| Compound | Symmetry | System | Method | Result | lab value |
|---|---|---|---|---|---|
| Ba3Sc4O9 | R-3m | on the lattice of Ba3Lu4O9 | TASK | computed smallest direct gap 4.632 eV | - |
| Sc2InGaO6 | P-3m1 | -1% uniaxial strain along [0001] | hybrid DFT (HSE06) | computed smallest direct gap 3.750 eV; energy relative to the unstrained cell 0.965 meV/atom; uniaxial stress, positive in tension -2.484 GPa | - |
| HfSi2C3 | P3m1, #156 | - | TASK | computed smallest direct gap 1.733 eV | - |
| KInCl3 | R3 | -1% biaxial strain in the (0001) plane | evGW0@r²SCAN | computed smallest direct gap 4.918 eV | - |
| LiAg4I5 | R-3m, #166 | - | hybrid DFT (HSE06) | computed smallest direct gap 2.363 eV | - |
| strontium aluminate | Pnma, #62 | at 10 GPa | r²SCAN+rVV10 | computed smallest direct gap 5.206 eV | SrAl2O4 (P21) at ambient pressure: optical gap = 6.5 eV (onset of fundamental absorption in VUV spectra) |
| Ga2S2Se | I4_1md, #109 | - | sX-LDA | computed smallest direct gap 3.026 eV | - |
| ZnCdMgS3 | Cm, #8 | - | mTASK | computed smallest direct gap 4.120 eV | - |
| Ga5Al3TeSe7 | P3m1 | -1.5% biaxial strain in the (0001) plane | HSE06+D3(BJ) | computed smallest direct gap 1.524 eV; energy relative to the unstrained cell 4.363 meV/atom; mean in-plane stress, positive in tension -1.968 GPa | - |
| SrNaTeI | R3m, #160 | - | hybrid DFT (HSE06) | computed smallest direct gap 3.377 eV | - |
| Sn2ZrS4Se2 | P3m1, #156 | -1.5% uniaxial strain along [11-20] | DFT-LDA | computed smallest direct gap 0.990 eV | - |
| ZnO | Pm-3n | - | hybrid DFT (HSE06) | computed smallest direct gap 2.702 eV | ZnO (wurtzite, P63mc): band gap = 3.37 eV (bulk) |
| ThNa2As2 | P-3m1, #164 | +2.4% biaxial strain in the (11-20) plane, other dimensions held | DFT (r2SCAN) | computed smallest direct gap 1.853 eV | - |
| In2Al4P3As3 | P3m1 | - | PBEsol+D3(BJ) | computed smallest direct gap 1.396 eV | - |
| n = 2 Ruddlesden–Popper Hf2Ba3S7 | - | - | hybrid DFT (HSE06) | computed smallest direct gap 1.852 eV | - |
| ZrTiSi2O8 | Immm | - | GW (G0W0 from PBE) | computed smallest direct gap 3.070 eV | - |
| Sn4SeTe3 | R-3m, #166 | on the lattice of Pb4SeTe3 | DFT (r2SCAN) | computed smallest direct gap 0.240 eV | - |
| AlInSc2N4 | P3m1, #156 | on the lattice of Sc2GaAlN4 | TASK | computed smallest direct gap 3.076 eV | - |
| RbMgInCl6 | P312 | - | DFT (PBEsol) | computed smallest direct gap 3.869 eV | - |
| monoclinic AlNbO4 | C2/m | +1.5% uniaxial strain along [010] | PBE0+SOC | computed smallest direct gap 6.077 eV | - |
| MgHgZn3S5 | R3m | - | PBEsol+D3 | computed smallest direct gap 1.030 eV | - |
| AlGaBAs3 | P3m1, #156 | at 7.5 GPa | DFT (r2SCAN) | computed smallest direct gap 0.763 eV | - |
| Mg2PN3 | Cmc21 | +2% biaxial strain in the (100) plane | hybrid DFT (HSE06) | computed smallest direct gap 5.770 eV | - |
| AlGaTlP3 | P3m1, #156 | on the lattice of InGaAlP3 | M06-2X | computed smallest direct gap 3.866 eV | - |